Simulation summary

PBE+D3(BJ) predicts that ZnSiN2 (space group P-6m2) has a mass per unit volume of 4.367 g/cm³, an average nearest-neighbor distance of 1.813 Å, an a-axis lattice constant of 3.140 Å, a lattice constant c of 5.411 Å and a mean bond length between the Si site and its 3 nearest neighbours of 1.813 Å. DFT (PBEsol) gives MnLiPO4 (space group P-42_1m) (remark: not the ground state) a mass per unit volume of 2.970 g/cm³, an average nearest-neighbor distance of 1.686 Å, an a-axis lattice constant of 4.936 Å and a lattice constant c of 7.198 Å. When MnLiPO4 (lithiophilite, Pnma) is measured, the density is 3.5 g/cm³. DFT (PBE) predicts that CuK2F4 (space group C2/m) has a mass per unit volume of 3.254 g/cm³, an average nearest-neighbor distance of 2.206 Å, an a-axis lattice constant of 11.45 Å, a b-axis length of 3.424 Å, a lattice constant c of 6.470 Å and an interaxial angle β in the conventional cell of 118.8 deg. In the lab, CuK2F4 (I4/mmm) shows a density of 3.29 g/cm³. DFT (PBEsol) predicts that Na3LiCl4 (space group P-43m) has a mass per unit volume of 1.678 g/cm³, an average nearest-neighbor distance of 2.497 Å, an a-axis lattice constant of 5.994 Å and a mean bond length between the Cl site and its 4 nearest neighbours of 2.601 Å. DFT (PBE) predicts that Li3AsTe4 (space group I-42m) has a mass per unit volume of 4.059 g/cm³, an average nearest-neighbor distance of 2.676 Å, an a-axis lattice constant of 6.568 Å, a lattice constant c of 11.50 Å and a mean bond length between the As site and its 4 nearest neighbours of 2.617 Å. DFT (PBE) predicts that Ga2NP (space group P3m1) has a mass per unit volume of 4.744 g/cm³, an average nearest-neighbor distance of 2.090 Å, an a-axis lattice constant of 3.555 Å, a lattice constant c of 5.899 Å and a mean bond length between the P site and its 4 nearest neighbours of 2.302 Å. DFT (r2SCAN) gives WTa3C4 (space group C2/c) a mass per unit volume of 14.66 g/cm³, an average nearest-neighbor distance of 2.196 Å, an a-axis lattice constant of 10.86 Å, a b-axis length of 6.306 Å, a lattice constant c of 5.434 Å and an interaxial angle β in the conventional cell of 109.4 deg. DFT (PBEsol) predicts that Nb4P2O (space group P-6m2) has a mass per unit volume of 6.955 g/cm³, an average nearest-neighbor distance of 2.254 Å, an a-axis lattice constant of 3.468 Å, a lattice constant c of 10.31 Å and a Nb-site bond distance averaged over the first neighbor shell of 2.314 Å. DFT (LDA) gives SrMg4Hf (space group P-6m2) a mass per unit volume of 4.097 g/cm³, an average nearest-neighbor distance of 2.986 Å, an a-axis lattice constant of 5.924 Å, a lattice constant c of 9.693 Å and a Hf-site bond distance averaged over the first neighbor shell of 2.833 Å. rev-vdW-DF2 gives PbBr2 (space group P6_3mc) a mass per unit volume of 5.708 g/cm³, an average nearest-neighbor distance of 3.058 Å, an a-axis lattice constant of 4.424 Å, a lattice constant c of 12.60 Å and a mean bond length between the Br site and its 3 nearest neighbours of 3.058 Å. Measurements on PbBr2 (Pnma) find a density of 6.66 g/cm³ (298 K). DFT (PBE) predicts that CsCl-type RuTa has a mass per unit volume of 14.65 g/cm³, an average nearest-neighbor distance of 2.749 Å, an a-axis lattice constant of 3.174 Å and a mean bond length between the Ta site and its 8 nearest neighbours of 2.749 Å. In the lab, it shows a = 3.187 Å (diffraction). In the lab, RuTa (L1_0, P4/mmm) shows a density of 14.83 g/cm³. DFT (r2SCAN) predicts that SnGeSiS6 (space group Cc) has a mass per unit volume of 3.091 g/cm³, an average nearest-neighbor distance of 2.195 Å, an a-axis lattice constant of 12.89 Å, a b-axis length of 12.91 Å, a lattice constant c of 5.927 Å and an interaxial angle β in the conventional cell of 116.2 deg. DFT (PBEsol) gives Cr4FeNiS8 (space group F-43m) (remark: not the ground state) a mass per unit volume of 4.354 g/cm³, an average nearest-neighbor distance of 2.205 Å, an a-axis lattice constant of 9.594 Å and a mean bond length between the Ni site and its 4 nearest neighbours of 2.130 Å. DFT (LDA) predicts that PtNi6 (space group C2/m) (spins alternating (010) planes) has a mass per unit volume of 12.02 g/cm³ and an average nearest-neighbor distance of 2.415 Å. DFT (PBEsol) predicts that HfTiNbWN4 (space group P2/m) has a mass per unit volume of 11.28 g/cm³, an average nearest-neighbor distance of 2.155 Å, an a-axis lattice constant of 5.306 Å, a b-axis length of 3.075 Å, a lattice constant c of 5.346 Å and an interaxial angle β in the conventional cell of 109.4 deg. DFT (PBE) gives AlInTi4O2 (space group P-6m2) a mass per unit volume of 5.494 g/cm³, an average nearest-neighbor distance of 2.323 Å, an a-axis lattice constant of 2.993 Å, a lattice constant c of 14.23 Å and a mean bond length between the O site and its 6 nearest neighbours of 2.140 Å. DFT (PBE) predicts that Zr2CN (space group P4/mmm) (67% unlike-species pairs, P4/mmm ordering) has a mass per unit volume of 6.883 g/cm³ and an average nearest-neighbor distance of 2.322 Å. DFT (PBEsol) predicts that MoP (space group Pnma) has a mass per unit volume of 7.433 g/cm³, an average nearest-neighbor distance of 2.447 Å, an a-axis lattice constant of 5.663 Å, a b-axis length of 3.200 Å, a lattice constant c of 6.259 Å and a mean bond length between the Mo site and its 6 nearest neighbours of 2.486 Å. In the lab, MoP (P-6m2) shows a density of 7.34 g/cm³. DFT (PBEsol) gives HgMgTe10 (space group C2/m) a mass per unit volume of 6.559 g/cm³, an average nearest-neighbor distance of 2.838 Å, an a-axis lattice constant of 10.88 Å, a b-axis length of 8.037 Å, a lattice constant c of 8.999 Å and an interaxial angle β in the conventional cell of 105.1 deg. DFT (PBE) predicts that MoCrC (space group P3m1) has a mass per unit volume of 7.875 g/cm³, an average nearest-neighbor distance of 2.018 Å, an a-axis lattice constant of 2.953 Å, a lattice constant c of 4.465 Å and a mean bond length between the Cr site and its 3 nearest neighbours of 1.970 Å. DFT (PBEsol) gives wurtzite CuCl (space group P63mc) (remark: doubtful) a mass per unit volume of 4.466 g/cm³. When CuCl (F-43m) is measured, the density is 4.1 g/cm³. DFT (PBE) predicts that CuBaO2 (space group Cmcm) has a mass per unit volume of 5.622 g/cm³, an average nearest-neighbor distance of 2.087 Å, an a-axis lattice constant of 4.031 Å, a b-axis length of 16.61 Å, a lattice constant c of 4.108 Å and a mean bond length between the Ba site and its 7 nearest neighbours of 2.811 Å. DFT (PBEsol) predicts that HfNb3Ge4 (space group Pmmn) has a mass per unit volume of 9.192 g/cm³, an average nearest-neighbor distance of 2.645 Å, an a-axis lattice constant of 3.627 Å, a b-axis length of 7.746 Å, a lattice constant c of 9.615 Å and a mean bond length between the Ge site and its 12 nearest neighbours of 2.917 Å. DFT (PBEsol) predicts that FeCr2O4 (space group Fd-3m) (-2% biaxial strain in the (001) plane) has a mass per unit volume of 5.351 g/cm³, an average nearest-neighbor distance of 1.942 Å, a minimum first-shell coordination distance d_min of Fe of 1.934 Å, a distance from Fe to its farthest first-shell neighbor of 1.934 Å and a lattice strain Δd/d_0 of the (001) planes of 2.302 %. In experiments on unstrained FeCr2O4 (spinel, Fd-3m), the density is 5.055 g/cm³ (calculated from cell). DFT (PBEsol) gives InAu2 (space group P6_3/mmc) a mass per unit volume of 15.19 g/cm³, an average nearest-neighbor distance of 2.777 Å, an a-axis lattice constant of 4.740 Å, a lattice constant c of 5.716 Å and an Au-site bond distance averaged over the first neighbor shell of 3.009 Å. DFT (PBE) predicts that Li8TiO6 (space group R-3) has a mass per unit volume of 2.617 g/cm³, an average nearest-neighbor distance of 1.940 Å, an a-axis lattice constant of 5.391 Å, a lattice constant c of 15.08 Å and a mean bond length between the Ti site and its 6 nearest neighbours of 2.019 Å. DFT (PBE) predicts that Sr2OTe (space group R-3m) has a mass per unit volume of 4.986 g/cm³, an average nearest-neighbor distance of 2.888 Å, an a-axis lattice constant of 4.152 Å, a lattice constant c of 21.34 Å and a mean bond length between the Sr site and its 3 nearest neighbours of 2.777 Å. DFT (PBEsol) gives cubic RuCaO3 a mass per unit volume of 5.453 g/cm³, an average nearest-neighbor distance of 2.091 Å, an a-axis lattice constant of 3.862 Å and a mean bond length between the Ca site and its 12 nearest neighbours of 2.731 Å. DFT (PBEsol) gives Al2InGaN4 (space group P2/m) a mass per unit volume of 6.313 g/cm³, an average nearest-neighbor distance of 2.085 Å, an a-axis lattice constant of 5.212 Å, a b-axis length of 3.008 Å, a lattice constant c of 5.235 Å and an interaxial angle β in the conventional cell of 109.3 deg. DFT (PBEsol) predicts that RbLaAsCl (space group R3m) has a mass per unit volume of 4.239 g/cm³, an average nearest-neighbor distance of 3.085 Å, an a-axis lattice constant of 4.432 Å, a lattice constant c of 23.12 Å and a mean bond length between the Rb site and its 6 nearest neighbours of 3.420 Å. DFT (PBEsol) predicts that PdMoSi2 (space group P2_1) has a mass per unit volume of 7.684 g/cm³, an average nearest-neighbor distance of 2.459 Å, an a-axis lattice constant of 4.813 Å, a b-axis length of 4.718 Å, a lattice constant c of 4.923 Å and an interaxial angle β in the conventional cell of 91.69 deg. DFT (PBEsol) predicts that TaSi2 (space group Fm-3m) has a mass per unit volume of 7.314 g/cm³, an average nearest-neighbor distance of 2.595 Å, an a-axis lattice constant of 5.994 Å and a min. NN distance for Ta of 2.595 Å. When TaSi2 (P6222) is measured, the density is 9.14 g/cm³ (given as specific gravity).